compound	symmetry	case	theory	remark	result	experiment
AuMo2S4Br	Pmm2	-	r2SCAN+rVV10	-	modulus of rigidity 21 GPa; Young's modulus 54 GPa	-
PdSbO4	I41md	-	r2SCAN	-	modulus of rigidity 66 GPa; Young's modulus 178 GPa	-
skutterudite NiP3	-	-	r2SCAN	-	heat of formation -0.33 eV atom⁻¹	formation enthalpy -48 kcal/mol (298 K)
Hf1 Ni1 Zr1	Pnma	-	r2SCAN	-	net magnetization 0.00 μ_B/atom	-
V3OF5	Pmn21	-	r2SCAN	the magnetic order is undecided	net magnetization 0.89 μ_B/atom	-
orthorhombic InVO4	-	-	PBEsol	-	V/N 13.6 Å³ per atom	volume 13.53 Å³/atom (diffraction)
Fe1 H7 Li1 Mg1	Pmn21	-	r2SCAN	-	heat of formation -0.22 eV atom⁻¹	-
Cu2 Fe1 O4 V1	P21/m	transition: Néel	r2SCAN+U fit to orders, Monte Carlo	-	antiferromagnetic ordering temperature T_N by total-energy mapping 73 K	-
Ba1 Cu2 La2 O6	I4/mmm	-	r2SCAN	-	net magnetization 0.00 μ_B/atom	-
AlNb3O6	R-3	-	r2SCAN	-	heat of formation -2.71 eV atom⁻¹	-
Cr1 Cs2 O3	C2/c	-	HSE06	-	HSE06 band gap 3.23 eV	-
Ge3 Pt2 Rh1 Ti3	Imm2	-	r2SCAN	-	net magnetization 0.00 μ_B/atom	-
beta-Na2S2	P63/mmc	-	r2SCAN	-	V/N 22.0 Å³ per atom	Na2S2 (R-3m): volume 26.23 Å³/atom (diffraction)
Be1 F4 Li1 Rb1	P63	-	G0W0@r2SCAN, before the exciton	-	calculated fundamental gap from G0W0 without electron–hole interaction 12.07 eV	-
BaHfF6	Cmme	-	PBE	-	V/N 15.4 Å³ per atom	-
As1 Cd1 Cl1 O2	P1	-	HSE06+D3	-	calculated Eg 4.65 eV	-